Computed values

Within HSE06 hybrid DFT, Y<sub>3</sub>La<sub>3</sub>PSb<sub>5</sub> (space group P1) (remark: doubtful: it includes the strain energy of another functional's geometry) is found to have an enthalpy of formation of -1.48 eV per atom.
the Ni<sub>2</sub>YLa<sub>2</sub>B<sub>2</sub>N<sub>3</sub>(100) surface (space group I4/mmm) (5.5 Å thick) was studied in HISS, where its calculated E<sub>g</sub> equals 0.00 eV.
Within HSE06 hybrid DFT, the (100) surface of Na4LiI5 (space group Immm) (6.7 Å film) is found to have a mean NN distance of 3.081 Å, a separation of the film's two opposite outermost atomic planes of 4.628 Å and a min. internuclear distance of 2.763 Å.
The (110) surface of CoPtZn2 (space group Fm-3m) (4.2 Å film) was studied in PET-OMat-S (machine-learned potential), where its surface energy γ equals 1.33 J m-2.
Within PET-MAD-S 1.6 (machine-learned potential), a neutral Pt vacancy (4-fold site) in Ca2RuPt3Si4 (space group P-4m2) (40-atom cell, from the pure elements) is found to have a formation enthalpy of 3.19 eV.
the post-perovskite SnCaO<sub>3</sub>(110) surface (12.0 Å thick) was studied in DFT-LDA, where its calculated lowest direct bandgap equals 1.544 eV.
Within HSE06 hybrid DFT, a Ti substitutional on Zr (TiZr) in beta-ZrSi (space group Cmcm) (substituted fraction x = 1/12) is found to have an energy of substitution of 0.68 eV.
When bulk Zr5Ga3 (D8_8 (Mn5Si3 type), P63/mcm) is measured, the band gap is 0 eV (a metal, no gap). The (101) surface of Zr5Ga3 (space group I4/mcm) (4.8 Å film) was studied in r2SCAN meta-GGA, where its calculated E<sub>g</sub> equals 0.00 eV.
Within vdW-DF2, neutral Sc on the La site (ScLa) in La-Sc-Ag-Ga compound LaScAgGa (space group F-43m) (supercell of 32 atoms) is found to have a density of electronic states g(E) within roughly 0.4 eV on either side of the Fermi level of 0.969 states/eV per atom.
A neutral Pt vacancy (11-fold site) in Pt5AgSi (space group P4/mmm) (28-atom cell, from the pure elements) was studied in r2SCAN meta-GGA, where its formation enthalpy equals 1.39 eV.
In experiments on SmRuGe (Pnma), the volume is 19.11 Å³/atom (diffraction). Within CHGNet 0.3.0 (machine-learned potential), samarium ruthenium germanide (SmRuGe) (space group P4/nmm) is found to have a V/N of 20.7 Å³/atom.
A neutral Co vacancy (VCo) in calcium cobalt manganese germanide (CaCoMnGe<sub>2</sub>) (space group I-4m2) (25-atom host supercell, chemical potentials taken from the elemental phases) was studied in DFT (PBEsol), where its formation enthalpy equals 1.50 eV.
the inverse Heusler GaNiFe<sub>2</sub>(110) surface (8.0 Å thick) was studied in r2SCAN meta-GGA, where its total magnetic moment per atom equals 1.47 μB per atom.
The (010) face of plutonium osmium boride (PuOsB<sub>4</sub>) (space group Cmmm) (9.4 Å thick) was studied in CHGNet 0.3.0 (machine-learned potential) (remark: not the ground state), where its surface energy γ equals 1.31 J m-2.
Zn substituting for Fe in Ta4FeP (space group P4/mcc) (1 in 4) was studied in HSE06 hybrid DFT, where its density of electronic states g(E) within roughly 0.4 eV on either side of the Fermi level equals 0.539 states/eV per atom.
Within optB86b-vdW, the (110) face of Sr-Ag-Bi compound Sr<sub>2</sub>AgBi (space group Fm-3m) (11.2 Å thick) is found to have an E<sub>vac</sub> − E<sub>VBM</sub> of 3.14 eV.
the Zn<sub>4</sub>STe<sub>3</sub>(100) surface (space group I-42m) (14.7 Å thick) was studied in HSE12s, where its E<sub>vac</sub> − E<sub>VBM</sub> equals 5.01 eV.
Within HSE06 hybrid DFT, a P substitutional on B (PB) (7-fold site) in nickel boride (NiB<sub>4</sub>) (space group R-3m) (substituted fraction x = 1/52) is found to have an energy of substitution of 1.93 eV.
Within r2SCAN meta-GGA, the (100) face of cadmium mercury sulfide (CdHgS<sub>2</sub>) (space group P-4m2) (18.6 Å thick) is found to have a calculated E<sub>g</sub> of 0.97 eV.
Within DFT (PBEsol), the (100) face of nickel hafnium arsenide (NiHfAs<sub>2</sub>) (space group P4/nmm) (5.7 Å thick) is found to have a density of electronic states g(E) within roughly 0.2 eV on either side of the Fermi level of 0.612 states/eV per atom.
A Na substitutional on Ba (NaBa) (20-fold site) in orthorhombic Ba<sub>2</sub>SiO<sub>4</sub> (substituted fraction x = 1/8) was studied in HSE06 hybrid DFT, where its calculated largest energy gap near the Fermi level equals 5.263 eV, its calculated electronic gap between occupied and empty levels equals 0.293 eV, its net μ<sub>spin</sub> per cell equals 1 μ_B and its max. atomic spin moment m<sub>s</sub> equals 0.506 μ_B.
Within DFT (PBEsol), the Ca-La-Ni compound CaLa<sub>2</sub>Ni<sub>2</sub> (space group Cmmm) is found to have a density of electronic states g(E) within roughly 0.2 eV on either side of the Fermi level of 0.897 states/eV per atom, a Voigt–Reuss–Hill shear modulus of 14.37 GPa, a VRH Young's modulus of 38.70 GPa, a VRH Poisson's ratio of 0.347, an isotropic aggregate V<sub>P</sub> of 3.280 km/s and an isotropic aggregate V<sub>S</sub> of 1.589 km/s.
Within PBEsol+DMFT, the (001) face of Fe-Al compound Fe<sub>2</sub>Al<sub>3</sub> (space group I4/mmm) (7.1 Å thick) is found to have a largest local d moment surviving at long times in the paramagnet of 0.257 μ_B, a largest instantaneous d-shell magnetic moment of 1.626 μ_B and a quasiparticle mass enhancement 1/Z of 1.419.
A neutral F vacancy (VF) (site 3 of 3) in potassium copper fluoride (K<sub>3</sub>Cu<sub>2</sub>F<sub>7</sub>) (space group I4/mmm) (supercell of 24 atoms) was studied in r2SCAN+rVV10, where its density of electronic states g(E) within roughly 0.4 eV on either side of the Fermi level equals 0.158 states/eV per atom, its spin polarization near the Fermi level equals -98.92 %, its net μ<sub>spin</sub> per cell equals 3 μ_B and its max. atomic spin moment m<sub>s</sub> equals 0.659 μ_B.
Within N12, neutral S on the Sn site (SSn) (site 2 of 2) in titanium tin sulfide (TiSnS<sub>4</sub>) (space group P3m1) (36-atom host supercell, chemical potentials taken from the elemental phases) (remark: doubtful: it includes the strain energy of another functional's geometry) is found to have a formation enthalpy of 3.18 eV.
Within r2SCAN+SOC, a Se substitutional on Te (SeTe) in Sc<sub>2</sub>SbTe (space group P4/mmm) (substituted fraction x = 1/8) (remark: doubtful: it includes the strain energy of another functional's geometry) is found to have an energy of substitution of -0.97 eV.
Within r2SCAN+SOC, a neutral Te vacancy (next to 6 In) in In2GeSTe2 (space group P3m1) (24-atom cell) is found to have a density of electronic states g(E) within roughly 0.4 eV on either side of the Fermi level of 0.282 states/eV per atom.
Within SevenNet-0 (machine-learned potential), a Pd substitutional on Ni (PdNi) (next to 4 Al, 4 Ni, 2 Ru and 4 Ti) in Ti-Ru-Ni-Al compound Ti<sub>2</sub>Ru<sub>3</sub>Ni<sub>2</sub>Al<sub>3</sub> (space group P4mm) (substituted fraction x = 1/8) is found to have an energy of substitution of -0.25 eV.
A Co substitutional on Rh (CoRh) in rhodium platinum germanide (RhPtGe<sub>2</sub>) (space group Pmn2<sub>1</sub>) (substituted fraction x = 1/8) was studied in HSE06 hybrid DFT, where its density of electronic states g(E) within roughly 0.4 eV on either side of the Fermi level equals 0.143 states/eV per atom.
The (100) face of Ba-Ag-In compound BaAg<sub>3</sub>In (space group I4mm) (10.0 Å thick) was studied in r2SCAN+SOC, where its density of electronic states g(E) within roughly 0.2 eV on either side of the Fermi level equals 0.379 states/eV per atom.
A neutral Zn vacancy in Au5Ag4Zn4 (space group P-1) (26-atom cell, from the pure elements) was studied in r2SCAN meta-GGA, where its formation enthalpy equals 0.69 eV.
An As substitutional on P (AsP) in AgScP<sub>2</sub>O<sub>7</sub> (space group C2) (substituted fraction x = 1/6) was studied in HSE06 hybrid DFT (remark: doubtful: it includes the strain energy of another functional's geometry), where its energy of substitution equals 3.93 eV.